Calculated properties

crystal  space group  system  measured  theory  result
HfNi5P4  Immm  -  -  r²SCAN  theoretical band-gap energy 0.0 eV
monoclinic Ba₄AsH₅  C2/m  -  -  r²SCAN+rVV10  CBM effective mass 1.00 m₀
BaNiRh2  R-3m  -  -  r²SCAN  spectral width of the indefinite-permittivity range 0.40 eV; interband ε_2 averaged over 800–2500 nm 46
tetragonal NiFr₂Cl₄  I4/mmm  -  -  r²SCAN+U+rVV10  abs(m_spin) on Ni (SOC) 1.67 μ_B
LaZrZn4  P6/mmm  -  -  r²SCAN  Zr quadrupolar coupling constant C_Q (absolute value) 7.61 MHz; highest zero-field quadrupole resonance frequency of the Zr nuclei 2.28 MHz; V_zz at the Zn nucleus 4.92 ×10²¹ V/m²; quadrupole asymmetry parameter for zinc 0.00; Zn quadrupolar coupling constant C_Q (absolute value) 14.5 MHz; highest zero-field quadrupole resonance frequency of the Zn nuclei 4.36 MHz
garnet-type Al₂Co₃Si₃O₁₂  -  -  -  r²SCAN+U  theoretical band-gap energy 3.9 eV
orthorhombic In₉Au₄Sr₁₁  Cmmm  -  -  r²SCAN  mean atoms-in-molecules (AIM) charge on Sr 1.30 e; mean atoms-in-molecules (AIM) charge on Au -1.33 e; mean atoms-in-molecules (AIM) charge on In -1.00 e
Na5H7Se4O18  P-1  -  -  r²SCAN shifted to the HSE06 gap  energy at which direct absorption first reaches 1 per micrometre 6.35 eV; theoretical blueshift of the absorption onset from the bandgap 0.63 eV; energy at which direct absorption first reaches 10 per micrometre 6.92 eV; direct absorption coefficient at 589 nm 0.00 per μm; maximum theoretical PV efficiency for a 0.5-micrometer-thick absorber (direct absorption only) 0.0 %
ScZrCoGe2  C2/m  -  -  r²SCAN  Zr quadrupolar coupling constant C_Q (absolute value) 21.0 MHz; highest zero-field quadrupole resonance frequency of the Zr nuclei 5.78 MHz; V_zz at the Co nucleus -4.88 ×10²¹ V/m²; quadrupole asymmetry parameter for cobalt 0.92; Co quadrupolar coupling constant C_Q (absolute value) 49.6 MHz; highest zero-field quadrupole resonance frequency of the Co nuclei 9.67 MHz
Y4FeSb  C2/c  121Sb Mössbauer spectrum  -  r²SCAN  Sb isomer shift relative to InSb 1.44 mm/s; Sb quadrupole interaction eQV_zz -4.66 mm/s; V_zz at the Sb nucleus 10.6 ×10²¹ V/m²; quadrupole asymmetry parameter for antimony 0.01
rhombohedral Co₃Zr  R-3m  -  -  r²SCAN  unscreened plasma frequency 2.54 eV; rms band velocity at the Fermi level 1.74 ×10⁵ m/s; ρ_0 × λ 16.7 ×10⁻¹⁶ Ω m²; plasma frequency along the direction where it is lowest 2.51 eV; maximum Drude plasma frequency 2.61 eV; ρλ product along the best axis 16.3 ×10⁻¹⁶ Ω m²
hexagonal TiAlLa₃Se₇  P6₃  -  -  r²SCAN+rVV10  Al–Se nearest-neighbor distance 2.36 Å; Ti–Se nearest-neighbor distance 2.68 Å; La–Se nearest-neighbor distance 3.00 Å
Mg2NiSbO6  P21/m  -  -  r²SCAN+U  magnetisation μ_0M 0.12 T
monoclinic VLi₅O₄F  Cc  -  -  r²SCAN+U  mean Li Bader volume 3.1 Å^3; mean V Bader volume 8.3 Å^3; mean O Bader volume 17.1 Å^3; mean F Bader volume 15.5 Å^3
NdNiO3  Pnma  -  volume = 11.03 Å³/atom (diffraction)  r²SCAN+U  cell volume per atom 11 Å3/atom
La4Ni2Ga5  P2/m  -  -  r²SCAN  unscreened plasma frequency 2.39 eV; rms band velocity at the Fermi level 2.40 ×10⁵ m/s; ρ_0 × λ 23.3 ×10⁻¹⁶ Ω m²; plasma frequency along the direction where it is lowest 2.22 eV; maximum Drude plasma frequency 2.51 eV; ρλ product along the best axis 21.9 ×10⁻¹⁶ Ω m²
orthorhombic CuCa₂Ba  Cmcm  -  -  r²SCAN  Ca quadrupolar coupling constant C_Q (absolute value) 0.959 MHz; highest zero-field quadrupole resonance frequency of the Ca nuclei 0.200 MHz; V_zz at the Cu nucleus -2.62 ×10²¹ V/m²; quadrupole asymmetry parameter for copper 0.82; Cu quadrupolar coupling constant C_Q (absolute value) 13.9 MHz; highest zero-field quadrupole resonance frequency of the Cu nuclei 7.70 MHz
C2H7N7  Pnma  -  -  HSE06  theoretical minimum vertical gap between the valence and conduction bands 6.34 eV; bandgap calculated with spin–orbit coupling (SOC) 6.34 eV
ZrTaC  C2/m  -  -  r²SCAN  bandgap calculated with spin–orbit coupling (SOC) 0.00 eV
hexagonal YKO₂  P6₃/mmc  -  -  r²SCAN  formation enthalpy -3.0 eV atom⁻¹
LiGdAu2  P63/mmc  -  -  r²SCAN  Li–Au nearest-neighbor distance 2.72 Å; Gd–Au nearest-neighbor distance 3.04 Å
CsBeMnS3  Cmcm  -  -  r²SCAN shifted to the HSE06 gap  theoretical blueshift of the absorption onset from the bandgap 1.01 eV; energy at which direct absorption first reaches 10 per micrometre 2.24 eV; direct absorption coefficient at 589 nm 0.25 per μm; maximum theoretical PV efficiency for a 0.5-micrometer-thick absorber (direct absorption only) 15.5 %
monoclinic ordered BaAu₃Ga₀.₅Al₀.₅  C2/m  -  -  r²SCAN  n(Ba 5p) per atom summed over filled states 6.0; Ba 5p-band center vs. E_F (occupied states) -14.13 eV; n(Au 5d) per atom summed over filled states 9.7; Au 5d-band center vs. E_F (occupied states) -4.68 eV; n(Ga 4s) per atom summed over filled states 1.4; Ga 4s-band center vs. E_F (occupied states) -7.13 eV
monoclinic AuTlI₃  C2/m  -  -  r²SCAN+rVV10  CBM effective mass 0.35 m₀
tetragonal VGeSb  P4/nmm  -  -  r²SCAN  imaginary part of the interband dielectric function at 0.5 eV 23; imaginary part of the interband dielectric function at 0.75 eV 15; imaginary part of the interband dielectric function at 1 eV 14; imaginary part of the interband dielectric function at 1.25 eV 15; imaginary part of the interband dielectric function at 1.5 eV 17; imaginary part of the interband dielectric function at 2 eV 25
rhombohedral Rh₃NiTl₂F₁₂  R-3m  -  -  r²SCAN  ⟨μ_spin(Ni)⟩ including induced moments 1 μ_B
tetragonal AlCuV₂  I4/mmm  -  -  r²SCAN  unscreened plasma frequency 3.69 eV; rms band velocity at the Fermi level 3.72 ×10⁵ m/s; ρ_0 × λ 14.2 ×10⁻¹⁶ Ω m²; plasma frequency along the direction where it is lowest 3.37 eV; maximum Drude plasma frequency 3.84 eV; ρλ product along the best axis 14.0 ×10⁻¹⁶ Ω m²
cubic Mg₃Li₁₂Si₄  I-43d  -  -  r²SCAN  DOS(E_F) 0.084 per eV per atom
Al2AmSe4  Cccm  -  -  r²SCAN with spin–orbit coupling  magnetocrystalline anisotropy constant 4.00 MJ/m³; E_MCA 4.5 meV per magnetic atom
Ag2HgSnTe3S  Cm  -  -  r²SCAN+rVV10 shifted to the HSE06 gap  theoretical blueshift of the absorption onset from the bandgap 0.03 eV; energy at which direct absorption first reaches 10 per micrometre 1.45 eV; direct absorption coefficient at 589 nm 24 per μm; maximum theoretical PV efficiency for a 0.5-micrometer-thick absorber (direct absorption only) 16.6 %
Mg8AuZn2  Immm  -  -  r²SCAN  spectral width of the indefinite-permittivity range 0.00 eV; interband ε_2 averaged over 800–2500 nm 38
Rb3KMg2Cl8  P-3m1  -  -  r²SCAN+rVV10  formation enthalpy -2.2 eV atom⁻¹